{"compound": "AuSbP2O7", "space_group": "C2", "method": "LDA", "remark": "doubtful: it includes the strain energy of another functional's geometry", "formation enthalpy [eV per atom]": -1.8}
{"compound": "Au4In7Bi", "space_group": "Amm2", "system": "+2.4% isotropic strain within the (100) plane", "method": "optB88-vdW", "calculated bandgap energy [eV]": 0.0}
{"compound": "HfZrC2", "space_group": "R-3m", "method": "PBE", "a-axis length [Å]": 3.309, "lattice parameter c [Å]": 16.21, "density [g/cc]": 9.519, "mean NN distance [Å]": 2.336}
{"compound": "Pb2ZnV2O8", "space_group": "Cmce", "method": "PBE+U", "cell volume per atom [Å³ per atom]": 16}
{"compound": "CoPdGeSi", "space_group": "Pm", "method": "r2SCAN", "calculated bandgap energy [eV]": 0.0}
{"compound": "LaYO3", "space_group": "P3m1", "method": "HSE06@PBE", "calculated smallest direct gap [eV]": 6.256}
{"compound": "CuInB2C2", "space_group": "P-3m1", "system": "pressure: 3 GPa", "method": "PBE", "density of states within about 0.2 eV of the Fermi energy [states/eV per atom]": 0.189}
{"compound": "Hf2ZrCN2", "space_group": "C2", "system": "Imm2 atomic arrangement", "method": "PBEsol", "cell volume per atom [Å³ per atom]": 12}
{"compound": "CsCl-type CoFe", "method": "PBE", "bulk modulus K [GPa]": 192, "measured": "bulk modulus = 188 GPa (300 K)"}
{"compound": "MgCd2ZnS4", "space_group": "P3m1", "system": "+2% uniaxial strain along [1-100], other dimensions held", "method": "BLYP", "hole eff. mass (directional harmonic avg.) [m_e]": 0.486}
{"compound": "calcite-type strontium carbonate", "system": "ε = +3% along [1-100], all other strain components zero", "method": "HSE06@PBE", "calculated smallest direct gap [eV]": 6.553}
{"compound": "GeSb2Se4", "system": "2D sheet", "method": "HSEsol", "calculated smallest direct gap [eV]": 0.558}
{"compound": "Mn2SeTe", "space_group": "P-6m2", "system": "+2.4% biaxial strain in the (0001) plane", "method": "PBEsol", "calculated bandgap energy [eV]": 0.0, "measured": "Mn2SeTe (alloy, P63mc): band gap = 2.7 eV (film, UV-visible optical transmission)"}
{"compound": "NiSi2", "space_group": "Fm-3m", "method": "r2SCAN", "formation enthalpy [eV per atom]": -0.3, "measured": "formation enthalpy = -86.5 kJ/mol (298 K)"}
{"compound": "WMo3Te8", "space_group": "Imm2", "system": "+1% uniaxial strain along [100]", "method": "rev-vdW-DF2", "a-axis length [Å]": 3.570, "b [Å]": 28.08, "lattice parameter c [Å]": 6.109, "density [g/cc]": 8.093, "mean NN distance [Å]": 2.730, "minimum distance from W to its nearest neighbors [Å]": 2.731}
{"compound": "HfMn2", "space_group": "P6_3/mmc", "system": "-1% isotropic strain within the (11-20) plane", "method": "LDA", "density of states within about 0.4 eV of the Fermi energy [states/eV per atom]": 1.286, "elastic strain energy [meV per atom]": 2.087, "direction-averaged in-plane stress σip (positive for tension) [GPa]": -2.476}
{"compound": "CoZrN2Cl", "space_group": "F222", "method": "vdW-DF-C09", "density of states within about 0.4 eV of the Fermi energy [states/eV per atom]": 0.640, "maximum local spin moment [Bohr magnetons]": 1.677}
{"compound": "Ag2ClI", "space_group": "R-3m", "method": "PBEsol", "remark": "doubtful: the gap is so narrow that the bands may be inverted", "me* [m_e]": 0.18}
{"compound": "HgSbS2", "space_group": "P3m1", "system": "cell parameters taken from HgSbSe2", "method": "r2SCAN", "calculated bandgap energy [eV]": 0.0}
{"compound": "In7AlN8", "space_group": "Pm", "method": "LDA", "remark": "doubtful: it includes the strain energy of another functional's geometry", "formation enthalpy [eV per atom]": -0.4}
{"compound": "Ga2InBP4", "space_group": "Pm", "method": "PBEsol", "formation enthalpy [eV per atom]": -0.2}
{"compound": "Sc2PbSnO6", "space_group": "R3", "method": "PBEsol", "elastic tensor component C13 [GPa]": 94.87, "elastic tensor component C33 [GPa]": 196.6, "elastic tensor component C44 [GPa]": 55.99, "ν (Hill average)": 0.322, "polycrystalline longitudinal sound velocity [km s⁻¹]": 5.878, "aggregate shear-wave velocity VS [km s⁻¹]": 3.013}
{"compound": "AlPb2NbO6", "space_group": "Amm2", "system": "Amm2 configuration, 67% heteroatomic pairs", "method": "PBE", "remark": "doubtful", "me* [m_e]": 1.44}
{"compound": "LaB6", "space_group": "Pm-3m", "method": "SevenNet-l3i5 (machine-learned potential)", "formation enthalpy [eV per atom]": -0.6, "measured": "formation enthalpy = -400 kJ/mol, or -0.592 eV/atom (cubic hexaboride)"}
{"compound": "Ca2Hg2CTe", "space_group": "P-6", "system": "cell parameters taken from Ca2Hg2CSe", "method": "PBE", "density of states within about 0.4 eV of the Fermi energy [states/eV per atom]": 0.349}
{"compound": "spinel magnesium gallate", "space_group": "Fd-3m", "system": "under biaxial strain of +2% in the (001) plane, other dimensions fixed", "method": "PBE", "me* [m_e]": 0.27}
{"compound": "Rb3Na2Br5", "space_group": "I4/mmm", "system": "+4.5% biaxial strain in the (001) plane", "method": "RPBE", "calculated bandgap energy [eV]": 3.8}
{"compound": "Y4MgZnSe8", "space_group": "F-43m", "system": "at 0.5 GPa", "method": "PBE", "cell volume per atom [Å³ per atom]": 28}
{"compound": "TlGaPAs", "space_group": "Pmm2", "system": "-1.5% isotropic strain within the (001) plane", "method": "MACE-MPA-0 (machine-learned potential)", "lowest zone-centre optic mode frequency (negative when imaginary) [cm-1]": 45.86}
{"compound": "C", "space_group": "Fd-3m", "system": "+1.5% biaxial strain in the (111) plane", "method": "HSE06", "calculated bandgap energy [eV]": 5.3, "measured": "unstrained C (diamond, Fd-3m): band gap = 5.47 eV"}
{"compound": "WMoS4", "system": "sheet, +1.5% uniaxial strain along a shortest lattice vector", "method": "PBEsol", "remark": "doubtful", "hole eff. mass (directional harmonic avg.) [m_e]": 0.482}
{"compound": "CaPbHf2O6", "space_group": "P4/mmm", "method": "MACE-MPA-0 (machine-learned potential)", "G_VRH [GPa]": 83.45, "Hill Young's modulus EH [GPa]": 215.1, "elastic tensor component C11 [GPa]": 332.9, "elastic tensor component C12 [GPa]": 92.91, "elastic tensor component C13 [GPa]": 87.71, "elastic tensor component C33 [GPa]": 325.6}